OFR2 gives chalcopyrite InGaP2 (I-42d) a volume of 22.6 Å³/atom.

r2SCAN+D4+SOC gives Al<sub>3</sub>GaP<sub>2</sub>Sb<sub>2</sub> (P-4m2) an electron effective mass of 0.40 m_e.

r2SCAN+D3(BJ) gives Re<sub>3</sub>S<sub>5</sub>Se (P3m1) a volume of 18.5 Å³/atom.

r2SCAN+rVV10 gives Ba<sub>3</sub>Mn<sub>2</sub>O<sub>8</sub> (R-3m) a volume of 15.3 Å³/atom. As measured, Ba3Mn2O8 (R-3m) has a volume of 15.53 Å³/atom (295 K, diffraction).

HSE06 predicts that SSc (P6<sub>3</sub>/mmc) (remark: without LO-TO splitting) has a highest zone-center phonon of 313 cm-1.

PBEsol predicts that Y3Sc2InN6 (P2/m) has a volume of 13.1 Å³/atom.

r²SCAN predicts that B<sub>2</sub>NP (I-42d) (uniaxially strained by +1% along [100]) has a calculated band gap of 2.61 eV.

AK13 predicts that CsMg2Cd2P3 (P4mm) has an electron effective mass of 0.39 m_e.